Simulation summary

formula  symmetry  method  remark  result  measured
Cs3TlZn2Br8  P-3m1  r2SCAN+rVV10  -  enthalpy of formation -1.47 eV per atom  -
Cd1 Cr2 O8 Pa1  I-4m2  r2SCAN+U  -  hole effective mass in the ab plane 32 mₑ; hole effective mass along the c axis 0.62 mₑ  -
ordered W0.25Mo0.75  P4/mmm  r2SCAN  metallic, and in good metals electrons carry most of the heat  B/G ratio 2.12; speed of sound (longitudinal) 6.11 km/s; transverse wave speed c_T 3.29 km/s; mean acoustic wave velocity 3.67 km/s; Debye temperature θ_D 436 K; minimum lattice thermal conductivity κ_min 1.1 W m⁻¹ K⁻¹  -
Ti3Ge  Pm-3m  r2SCAN  -  enthalpy of formation -0.41 eV per atom  -
Ni2 Pd1 Se4  Fd-3m  r2SCAN  -  partial DOS of Ni 3d states at E_F per eV and Ni atom 0.45; partial DOS of Pd 4d states at E_F per eV and Pd atom 0.40; partial DOS of Se 4p states at E_F per eV and Se atom 0.40  -
La1 Te6 Y5  C2/m  r2SCAN+rVV10  -  average La Bader charge 1.41 e; average Y Bader charge 1.64 e; average Te Bader charge -1.60 e  -
Ir2 Nd5  C2/c  r2SCAN  -  minimum Nd–Ir interatomic distance 2.82 Å  -
Ag5 As1 O6  C2/m  r2SCAN  -  O 2p PDOS per atom integrated over occupied states 5.0; barycentre of the filled part of the O 2p band referenced to the Fermi energy -3.86 eV  -
Ag1 F4 K3  I4/mmm  HSE06  -  calculated min. direct gap 4.97 eV; calculated E_g^SOC 4.34 eV  -
S5 Ti1 Y2  Pnma  r2SCAN  -  energy separation ΔE to the next valence band 0.29 eV  -
Y4Ag2AuAl  R-3m  r2SCAN  -  450 nm reflectance 41 %; 550 nm reflectance 44 %; 633 nm reflectance 46 %; 650 nm reflectance 47 %  -
Ba3Sr6Zn  P-3m1  r2SCAN  -  shear elastic modulus 5.9 GPa; Young modulus 15.1 GPa; ν 0.27; density 2.95 g cm⁻³; bulk modulus of elasticity 11.0 GPa; universal elastic anisotropy index 3.4  -
Cs1 F2 I1 Sn1  Pm  r2SCAN+rVV10  -  calculated min. direct gap (incl. SOC) 3.08 eV  -
RhPt4B3  Cc  r2SCAN  -  Bader volume averaged over Rh sites 14.9 Å^3; Bader volume averaged over Pt sites 16.7 Å^3; Bader volume averaged over B sites 6.0 Å^3  -
Ag8 Sn3  C2/m  r2SCAN  -  average Ag Bader charge -0.09 e; average Sn Bader charge 0.23 e  -
Al3 Ca1 Ge2 Mg2 Pt1  Amm2  r2SCAN  -  Pt 5d PDOS per atom integrated over occupied states 9.1; barycentre of the filled part of the Pt 5d band referenced to the Fermi energy -4.01 eV; Al 3p PDOS per atom integrated over occupied states 2.4; barycentre of the filled part of the Al 3p band referenced to the Fermi energy -3.68 eV; Ge 4s PDOS per atom integrated over occupied states 1.5; barycentre of the filled part of the Ge 4s band referenced to the Fermi energy -8.50 eV  -
C18 Ru12 Th11  I-43m  r2SCAN  -  average Th Bader charge 2.00 e; average Ru Bader charge 0.00 e; average C Bader charge -1.23 e  -
La7 Rh3  P63mc  r2SCAN  -  minimum La–Rh interatomic distance 2.87 Å  -
Nb1 Rh2 Zn1  Pmmn  r2SCAN  -  partial DOS of Nb 4d states at E_F per eV and Nb atom 0.83; partial DOS of Rh 4d states at E_F per eV and Rh atom 0.50; partial DOS of Zn 3d states at E_F per eV and Zn atom 0.016  -
Y6SiTe5  C2/m  r2SCAN+rVV10  -  ħω_p 3.28 eV; root-mean-square Fermi velocity 4.95 ×10⁵ m/s; electrical resistivity times electron MFP 23.6 ×10⁻¹⁶ Ω m²; lowest plasma frequency ω_p 3.10 eV; maximum Drude plasma frequency 3.44 eV; ρλ product along the best axis 21.9 ×10⁻¹⁶ Ω m²  -
Ag6 Au2 Pd3  P-1  r2SCAN  -  ħω_p 5.93 eV; root-mean-square Fermi velocity 9.32 ×10⁵ m/s; electrical resistivity times electron MFP 13.5 ×10⁻¹⁶ Ω m²; lowest plasma frequency ω_p 5.17 eV; maximum Drude plasma frequency 6.35 eV; ρλ product along the best axis 11.9 ×10⁻¹⁶ Ω m²  -
Cr1 Np3 Rb4 S8  R-3m  HSE06  -  calculated band-gap energy 0.58 eV  -
Sr3LaY3Te8  R-3m  HSE06  -  calculated band-gap energy 0.00 eV  -
H7 Mg2 Na1 Ru1  P63/mmc  r2SCAN  -  EFG tensor eigenvalue V_zz for Na -2.49 ×10²¹ V/m²; η of the EFG at Na 0.00; Na quadrupolar coupling constant C_Q (absolute value) 6.26 MHz; position of the highest-frequency peak in the sodium NQR spectrum 3.13 MHz; EFG tensor eigenvalue V_zz for Mg 0.46 ×10²¹ V/m²; η of the EFG at Mg 0.00  -
Au8 Ge1 Mg2  Immm  r2SCAN  -  Au 5d PDOS per atom integrated over occupied states 9.8; barycentre of the filled part of the Au 5d band referenced to the Fermi energy -4.71 eV; Ge 4s PDOS per atom integrated over occupied states 1.7; barycentre of the filled part of the Ge 4s band referenced to the Fermi energy -9.08 eV; Ge 4p PDOS per atom integrated over occupied states 3.1; barycentre of the filled part of the Ge 4p band referenced to the Fermi energy -4.49 eV  -
Ge2 Ni1 Zr2  C2/m  r2SCAN  -  imaginary part of the interband dielectric function at 3 eV 16; imaginary part of the interband dielectric function at 5 eV 11  -
Nd2WO6 (neodymium oxytungstate)  C2/c  r2SCAN  -  mean atomic volume 14.0 Å³ per atom  volume = 13.86 Å³/atom (diffraction)
Sc2 Si3  Fdd2  r2SCAN  -  ρλ product along the least favorable axis 35.5 ×10⁻¹⁶ Ω m²  -
Sc4AuGaO  Cmcm  r2SCAN  -  mean atomic volume 18.4 Å³ per atom  -
C4H8CuN2O6  P21/c  r2SCAN+U+rVV10  -  minimum N–H interatomic distance 1.02 Å; minimum H–C interatomic distance 1.10 Å; minimum C–O interatomic distance 1.24 Å; minimum Cu–O interatomic distance 1.96 Å  -
Mg5PdPb  P4/mmm  r2SCAN  -  volume-normalised absorption cross-section of a small spherical particle in water over 400–700 nm 9.8 μm²/μm³; volume-normalised absorption cross-section of a small spherical particle in water over 700–1350 nm 4.1 μm²/μm³  -
Ag2CdO4  I41/amd  r2SCAN  -  O quadrupolar coupling constant C_Q (absolute value) 6.82 MHz; position of the highest-frequency peak in the oxygen NQR spectrum 2.05 MHz  -